DFT results

crystal	symmetry	case	theory	remark	V/N [Å³/atom]	measured
orthorhombic AuIn<sub>4</sub>	Ccce	-0.75% (001) biaxial strain	DFT (PBE)	-	25.8	-
B2 CuZr	-	-	DFT (PBE)	-	17.5	-
hexagonal AuBiS<sub>2</sub>	P-6m2	-	DFT (PBEsol)	doubtful	27.5	-
AgAlC2O6	R-3	-	MACE-MPA-0 (machine-learned potential)	-	10.8	-
cubic CdEuInPd	F-43m	-	DFT (PBEsol)	-	21.6	-
trigonal Co<sub>2</sub>RhRu	P3m1	+0.75% (0001) biaxial strain	DFT-LDA	-	11.9	-
tetragonal BNi<sub>15</sub>Ti<sub>5</sub>	P4/mmm	-	DFT (PBE)	-	11.6	-
monoclinic AlAs<sub>4</sub>GaIn<sub>2</sub>	Pm	-	DFT (PBE)	-	26.5	-
trigonal CdMgO<sub>4</sub>Zn<sub>2</sub>	P3m1	+1.5% axial strain in the [11-20] direction	SevenNet-0+D3(BJ) (machine-learned potential)	-	13.2	-
rhombohedral ClCuFH	R3m	+1% (0001) biaxial strain	r2SCAN+D4	-	17.2	-
trigonal Mo<sub>2</sub>W	P-3m1	+3.6% (0001) biaxial strain	r2SCAN+rVV10	-	16.3	-
cubic SrHfO3	Pm-3m	-	DFT-LDA	-	13.4	-
HfMoSi	Pnma	-	PET-OMat-S (machine-learned potential)	-	16.6	-
Pb3Si5	P3m1	-	DFT (PBEsol)	-	25.9	-
tetragonal Co<sub>3</sub>Fe<sub>4</sub>Pt	P4/mmm	+2% (100) biaxial strain	EAM (force field)	-	11.6	-
triclinic FeHO<sub>2</sub>	P-1	-	DFT (PBEsol)	-	8.7	FeHO2 (Cmc21): volume 9.32 Å³/atom (diffraction)
rhombohedral LAO	R-3c	+1% (0001) biaxial strain	DFT (PBEsol)	-	11.0	unstrained LaAlO3 (R-3c): volume 11.05 Å³/atom (diffraction)
trigonal MgO<sub>3</sub>Zn<sub>2</sub>	P3m1	-	DFT (PBEsol)	-	11.8	-
hexagonal potassium bismuthide	P6<sub>3</sub>/mmc	-	PET-OMAD-S (machine-learned potential)	-	44.0	volume 45.17 Å³/atom (diffraction)
monoclinic Ca<sub>2</sub>Cd<sub>2</sub>HgMgO<sub>6</sub>	Cm	-	DFT (PBEsol)	-	15.1	-
monoclinic Pb<sub>6</sub>SSe<sub>2</sub>Te<sub>3</sub>	C2	-	SevenNet-l3i5 (machine-learned potential)	-	32.2	-
tetragonal BaHf<sub>2</sub>O<sub>6</sub>Sr	P4/mmm	-0.8% (110) biaxial strain	PET-OMat-S+D3(BJ) (machine-learned potential)	-	14.1	-
monoclinic AlIn<sub>3</sub>Sb<sub>4</sub>	Pm	+2% axial strain in the [100] direction	SevenNet-l3i5 (machine-learned potential)	-	35.1	-
orthorhombic Co<sub>6</sub>Sb<sub>5</sub>Y<sub>3</sub>	Pmmn	-	DFT (PBE)	-	18.6	-
orthorhombic Ba<sub>2</sub>O<sub>9</sub>SrTi<sub>3</sub>	Cmmm	-	SevenNet-0 (machine-learned potential)	-	12.9	-
NbTi3Si2Ge2	Pmmm	+1.5% uniaxial strain along [001]	r2SCAN meta-GGA	-	15.7	-
orthorhombic BiIn<sub>5</sub>Sb<sub>4</sub>	Imm2	+1.5% (001) biaxial strain	PET-OMat-S (machine-learned potential)	-	37.7	-
tetragonal O<sub>2</sub>Sc<sub>2</sub>Se	I4/mmm	at p = 9 GPa	WC	-	13.4	-
TaNBr	Cmmm	at 4 GPa	DFT (PBE)	-	17.0	-
trigonal Co<sub>2</sub>Ir	P-3m1	-2.4% axial strain in the [0001] direction	DFT (PBEsol)	not the ground state	11.8	-
monoclinic Ga<sub>2</sub>InN<sub>3</sub>	Cm	-2% axial strain in the [010] direction	DFT (PBEsol)	-	12.5	-
SnGe5Se6	Pm	-0.5% biaxial strain in the (001) plane	DFT (PBEsol)	-	22.6	-